DFT results

| crystal | space group | case | experimental value | functional | volume per atom [Å³/atom] |
|---|---|---|---|---|---|
| In7VSe20 (indium vanadium selenide) | P1 | non-spin-polarized | - | r2SCAN+rVV10 | 28.2 |
| NaGeSbO5 | C2/c | - | volume 12.21 Å³/atom (diffraction) | DFT-HSE06 | 12.4 |